According to DFT-r2SCAN, hexagonal Hf2 S1 (P63/mmc) has a volumetric mass density of 11.11 g/cm3, a mean nearest-neighbour distance of 2.627 Å, a length of lattice vector a of 3.381 Å, a lattice parameter c of 11.74 Å and a Hf-site bond length averaged over the 3 nearest neighbours of 2.627 Å. When it is measured, the density is 11 g/cm³ (x-ray) and a = 3.377, c = 11.851 Å (powder, X-ray diffraction).

At the DFT-r2SCAN level, YClBr2 (C2/m) (remark: doubtful: it includes the strain energy of another functional's geometry) shows a formation energy from the elements of -2.41 eV/atom.

According to BEEF-vdW, LaGaOS2 (Pca21) has a calculated Eg^dir of 2.654 eV. When LaGaOS2 (Pbcm) is measured, the band gap is 3.0 eV (diffuse reflectance).

At the DFT-PBEsol level, monoclinic Ga1 O6 Sr2 Ta1 (C2/m) (remark: without LO-TO splitting) shows a maximum zone-center phonon frequency (no LO-TO splitting) of 835 cm^-1.

At the DFT-r2SCAN level, rhombohedral As1 B2 Sb1 (R3m) (+3% uniaxial strain along [1-100], other dimensions held) shows a mean nearest-neighbour distance of 2.134 Å, a minimum first-shell coordination distance d_min of As of 2.067 Å and a largest As–ligand distance in the first coordination shell of 2.218 Å.

At the mBEEF level, tetragonal Au1 Hf2 Mo1 (P4/mmm) shows a formation energy from the elements of -0.46 eV/atom.

According to DFT-PBEsol, monoclinic Pb6 S5 Te1 (C2/m) has a cell volume per atom of 27.0 Å³ per atom.

At the DFT-r2SCAN level, tetragonal ordered FeCo2Al0.5Ga0.5C (I4/mmm) shows a formation energy from the elements of -0.03 eV/atom.

According to DFT-r2SCAN, rhombohedral Ca1 O6 Sc2 Zr1 (R3) (at 7.5 GPa) has a length of lattice vector a of 5.420 Å, a lattice parameter c of 14.12 Å, a volumetric mass density of 4.399 g/cm3, a mean nearest-neighbour distance of 2.058 Å, a minimum first-shell coordination distance d_min of O of 2.014 Å and a largest O–ligand distance in the first coordination shell of 2.434 Å.

According to r2SCAN+rVV10, monoclinic Mg8 Ni3 Rh1 (C2/m) has a formation energy from the elements of -0.14 eV/atom.

According to DFT-r2SCAN, orthorhombic Al2 As3 Ga1 (C222) (on the lattice of GaAl2P3) has a mean nearest-neighbour distance of 2.368 Å and an As-site bond length averaged over the 4 nearest neighbours of 2.369 Å.

At the PET-MAD-S 1.6 (machine-learned potential) level, rhombohedral Al1 Ga4 N2 Sb3 (R3m) shows an elastic stiffness coefficient c11 of 49.29 GPa, an elastic stiffness coefficient c12 of 75.14 GPa, an elastic stiffness coefficient c13 of 48.16 GPa, an elastic stiffness coefficient c33 of 138.5 GPa and an elastic stiffness coefficient c44 of 26.70 GPa.

According to r2SCAN+D3(BJ), monoclinic As1 Au1 K1 Rb1 (P21/m) has a formation energy from the elements of -0.61 eV/atom.

At the HISS level, cubic Rh1 Sn2 (Fm-3m) (-1% biaxial strain in the (001) plane) (remark: without LO-TO splitting) shows a maximum zone-center phonon frequency (no LO-TO splitting) of 177 cm^-1.

At the DFT-r2SCAN level, monoclinic F6 K1 Li5 (C2/m) (remark: doubtful) shows a hole eff. mass (directional harmonic avg.) of 2.753 m_e.

According to WC, orthorhombic Ta2 Ti1 W3 (Cmm2) has a near-Fermi-level density of states (DOS, window half-width ≈ 0.2 eV) of 0.992 states/eV per atom.

According to DFT-HSE06, monoclinic O6 Se2 Sn1 (P21/c) has a calculated band gap of 4.96 eV.

At the BEEF-vdW level, monoclinic Br1 Ga1 I2 (Cm) shows a bulk modulus of 7 GPa.

At the WC level, PbH2CdO2Cl2 (P3m1) shows an effective mass of electrons of 0.31 m_e.

At the DFT-HSE06 level, monoclinic Al2 As2 Cs2 S1 (C2/m) (at 2 GPa) shows a cell volume per atom of 27.9 Å³ per atom.

According to DFT-PBEsol, tetragonal Ag1 Hf4 Rh1 (P4/mmm) has a cell volume per atom of 19.1 Å³ per atom.

According to DFT-r2SCAN, rhombohedral Ag1 B1 Cu2 (R3m) has a volumetric mass density of 8.480 g/cm3, a mean nearest-neighbour distance of 2.265 Å, a length of lattice vector a of 2.754 Å, a lattice parameter c of 21.99 Å and a Cu-site bond length averaged over the 3 nearest neighbours of 2.102 Å.

According to DFT-PBEsol, monoclinic Al1 Ga2 In3 P6 (C2/m) has a volumetric mass density of 5.268 g/cm3, a mean nearest-neighbour distance of 2.582 Å, a length of lattice vector a of 6.453 Å, a b-axis length of 11.17 Å, a lattice parameter c of 6.455 Å and a β (conventional cell) of 109.3 °.

According to r2SCAN+SOC, In2B2AsBi3 (C2) has a near-Fermi-level density of states (DOS, window half-width ≈ 0.2 eV) of 0.047 states/eV per atom.

According to PET-OMat-S (machine-learned potential), monoclinic Cu2 Hg1 S1 Se1 Si1 Te2 (Cm) (+2.4% shear strain between [001] and [010]) has a frequency of the lowest Γ-point optical mode (negative values denote imaginary frequencies) of 19.83 cm^-1.

At the DFT-r2SCAN level, AgCuZnSiSe4 (I-4) (-1% biaxial strain in the (100) plane) shows a ΔE vs. the undeformed cell of 0.996 meV atom⁻¹ and an average of the two in-plane principal stresses (tension taken as positive) of -0.718 GPa.

According to DFT-r2SCAN, orthorhombic Ir1 Pb1 (Cmcm) has a cell volume per atom of 21.0 Å³ per atom. Experimentally, Ir1 Pb1 (P63/mmc) has a volume of 19.21 Å³/atom (diffraction).

At the DFT (LDA) level, monoclinic Al4 Nb1 Ti3 (C2) (remark: doubtful: it includes the strain energy of another functional's geometry) shows a formation energy from the elements of -0.31 eV/atom.

According to DFT-r2SCAN, monoclinic ordered Zn2Sn0.25Ge0.75O4 (Cm) has an effective mass of electrons of 0.26 m_e.

According to DFT-HSE06, orthorhombic Al2 Co1 Pt1 (Pmc21) has a near-Fermi-level density of states (DOS, window half-width ≈ 0.2 eV) of 0.324 states/eV per atom.

According to DFT-r2SCAN, B2 MnPd (remark: not the ground state; without LO-TO splitting) has a maximum zone-center phonon frequency (no LO-TO splitting) of 204 cm^-1.

According to DFT-PBEsol, tetragonal ordered K0.5Na0.5MgAs (P4mm) (remark: doubtful) has a hole eff. mass (directional harmonic avg.) of 0.297 m_e.